DFT results

Task: estimate the DFT (PBEsol) result for Zn3O4 (Fd-3m) (constrained to the Co3O4 lattice).
Answer: density of states within about 0.4 eV of the Fermi level 0.735 states/eV per atom

Q: What does rVV10+U give for BiFeSrBaO6 (F-43m) (remark: not the ground state)?
A: The net moment is 0.3 μB/atom.

Q: What does MACE-MPA-0 (machine-learned potential) give for NbLiO3 (C2/m) (ε_[100] = +1.6%, uniaxial)?
A: The volume is 13 Å³/atom.
Experiment gives unstrained NbLiO3 (R3c) a volume of 10.62 Å³/atom (293 K, diffraction).

Task: estimate the hybrid DFT (HSE06) result for SnSi2Ge3 (I-4m2) (sheared by +2.4% between the [100] and [001] axes).
Answer: calculated band gap 0.6 eV

Q: What does DFT (PBE) give for Cu2La (P6/mmm)?
A: The volume is 20 Å³/atom.
Experimentally, Cu2La (P6/mmm) has a volume of 20.81 Å³/atom (diffraction).

Task: estimate the GFN1-xTB (tight binding) result for ordered W0.25Mo0.75S2 (P-6m2) (-0.5% isotropic strain within the (0001) plane) (remark: doubtful: it relaxed to a cell whose proportions differ from the given one's by over 8%).
Answer: calculated smallest direct gap 0.940 eV

Q: What does SevenNet-0 (machine-learned potential) give for SnSi3C2Ge2 (Pm) (+1.6% biaxial strain in the (010) plane)?
A: The volume is 17 Å³/atom.

Q: What does optB86b-vdW give for NiMn2 (P4/nmm)?
A: The volume is 11 Å³/atom.

Q: What does MACE-MPA-0 (machine-learned potential) give for ordered Hg0.75Zn0.25S0.5Se0.5 (P3m1)?
A: The bulk modulus is 44 GPa.

Task: estimate the HSE06@PBE result for ordered Sn0.5Si0.5O2 (C2) (-3% isotropic strain within the (100) plane).
Answer: calculated smallest direct gap 4.685 eV

Task: estimate the GW (G0W0@PBEsol) result for ordered GaP0.5As0.5 (Cm).
Answer: calculated band gap 1.6 eV
Measurements on GaP0.5As0.5 (alloy, F-43m) find a band gap of 2.0 eV (300 K).

Q: What does DFT (r2SCAN) give for ordered Sr0.5Ba0.5PbS3 (I-42m) (under 2 GPa) (remark: doubtful)?
A: The density of states within about 0.2 eV of the Fermi level is 0.064 states/eV per atom.

Task: estimate the DFT (r2SCAN) result for MnPt (P4/mmm).
Answer: volume 15 Å³/atom
As measured, it has a volume of 13.79 Å³/atom (diffraction).

Q: What does MACE-MPA-0 (machine-learned potential) give for Mg4As2O9 (P-3c1) (ordered P-3c1 structure with 50% unlike-atom pairs)?
A: The energy of formation is -2.2 eV/atom.

Q: What does DFT (PBEsol) give for NbAlSr2O6 (P4/mmm)?
A: The volume is 12 Å³/atom.

Q: What does DFT (PBEsol) give for Li2MnFeO4 (P2) (+1.5% uniaxial strain along [010])?
A: The largest spin moment on one atom is 3.570 μB, the energy relative to the unstrained cell is 0.664 meV/atom and the uniaxial stress, positive in tension is 1.804 GPa.